palladous bromide [R-3m], at the lattice parameters of NiBr2 | rev-vdW-DF2 | DOS near EF (about ±0.2 eV): 1.668 states/eV per atom | average electron speed at the Fermi level: 2.350 10⁵ m/s
Ti3Sc4O12 [R-3] | SevenNet-l3i5 (machine-learned potential) | incompressibility: 177 GPa
rutile hafnium(IV) oxide, +3.6% (001) biaxial strain | DFT-LDA | average volume per atom: 12.8 A^3/atom [measured: unstrained HfO2 (P21/c): volume 11.53 Å³/atom (diffraction)]
AlTiBi2O6 [P4/mmm], at 9 GPa | DFT (PBE) | average volume per atom: 11.3 A^3/atom
thallium monoiodide, isolated sheet, in-plane εxx = εyy = +0.5% | WC | effective mass of electrons: 0.28 m0
PdPtRu2Si4 [Pm] | MACE-MPA-0 (machine-learned potential) | incompressibility: 177 GPa
antifluorite sodium monoxide, under +4.5% shear between [001] and [110] | r2SCAN+D3(BJ) | effective mass of electrons: 0.37 m0
Sn2S3Se [P3m1], -3.6% (0001) biaxial strain | PBE+D3(BJ) | strain energy: 29.67 meV atom⁻¹ | mean biaxial stress (tension positive): -5.947 GPa
Ag2CdGeSe4 [I-42m] | HSE03 | calculated min. direct gap: 0.546 eV
nickel | DFT (PBE) | average volume per atom: 11.0 A^3/atom [measured: volume 10.94 Å³/atom (diffraction)]
cubic perovskite RbPbCl3 [Pm-3m], at 1 GPa | GLLB-SC | orientationally averaged effective hole mass (harmonic average): 0.205 m0
NbTaAsP [Pmm2], ε_biax = +1.5% in the (001) plane, all other strains zero | r2SCAN meta-GGA | strain energy: 10.57 meV atom⁻¹ | mean biaxial stress (tension positive): 6.767 GPa
Sn7La3 [Cmmm] | PET-MAD-S 1.6 (machine-learned potential) | average volume per atom: 28.4 A^3/atom [measured: volume 28.15 Å³/atom (293 K, diffraction)]
CoAsP [Pbca] | DFT (PBE) | average volume per atom: 14.3 A^3/atom
willemite-II trisilicon tetranitride | DFT (PBEsol) | average volume per atom: 9.6 A^3/atom [measured: Si3N4 (P63/m): volume 10.40 Å³/atom (295 K, diffraction)]
Be4HgTe5 [I-4m2] | DFT (PBEsol) | formation energy: -0.29 eV atom⁻¹
Al3CuEr2 [R-3m], +1.6% uniaxial strain parallel to [0001] | DFT-LDA | DOS near EF (about ±0.2 eV): 3.945 states/eV per atom | electron spin polarization in an energy window around EF: -86.05 % | maximum atom-resolved spin moment: 2.396 μB | strain energy: 1.630 meV atom⁻¹ | uniaxial stress σ (positive in tension): 2.003 GPa
SnGe [P63mc] | PET-MAD-S 1.6 (machine-learned potential) | average volume per atom: 29.1 A^3/atom
Pd4GeSi [P-6m2] | DFT (PBE) | unit cell dimension a: 4.254 Å | lattice parameter c: 5.699 Å | density: 9.788 g/cm3 | mean nearest-neighbor separation: 2.572 Å
MgSiNSb [P3m1] | RPBE | calculated min. direct gap: 0.215 eV
ZnCdTe2 [P3m1], +1.5% (0001) biaxial strain | PET-OMAD-S (machine-learned potential) | lowest q = 0 optical phonon frequency ν_opt (minus sign if imaginary): 34.73 cm⁻¹
Al2YN3 [Immm] | SevenNet-0 (machine-learned potential) | average volume per atom: 10.9 A^3/atom
Ti3Zr2N5 [C2/m], at 3 GPa | r2SCAN meta-GGA | unit cell dimension a: 10.28 Å | b-axis lattice constant: 3.097 Å | lattice parameter c: 7.585 Å | density: 6.252 g/cm3 | mean nearest-neighbor separation: 2.121 Å | shortest Zr nearest-neighbour distance: 2.188 Å
CoMnTe2 [Pmma] | SevenNet-l3i5 (machine-learned potential) (remark: without LO-TO splitting) | highest-frequency Γ mode without LO–TO splitting: 231 cm⁻¹
Hg2MgTe3 [I-4m2], -0.8% uniaxial strain parallel to [110] | PET-OMAD-S (machine-learned potential) | average volume per atom: 34.2 A^3/atom
ZnSnPSb [Pmm2] | DFT (PBEsol) | formation energy: 0.02 eV atom⁻¹
VZr3N4 [Pm-3m] | DFT (PBE) | average volume per atom: 11.5 A^3/atom
Pb3Sr [Pm-3m] | DFT (PBEsol) (remark: doubtful) | average electron speed at the Fermi level: 5.496 10⁵ m/s
Al2ScLaO6 [R32] | DFT-LDA (remark: doubtful: it includes the strain energy of another functional's geometry) | formation energy: -3.54 eV atom⁻¹
NbGa3 [I4/mmm], at 15 GPa | r2SCAN meta-GGA | average volume per atom: 14.3 A^3/atom [measured: NbGa3 (I4/mmm) at ambient pressure: volume 15.69 Å³/atom (diffraction)]
CaMnPt6Al3 [P63/mmc] | DFT (PBE) | maximum atom-resolved spin moment: 3.730 μB
Y2La4O9 [R3], ε_biax = +1% in the (0001) plane, all other strains zero | DFT (PBE) (remark: doubtful) | orientationally averaged effective hole mass (harmonic average): 3.122 m0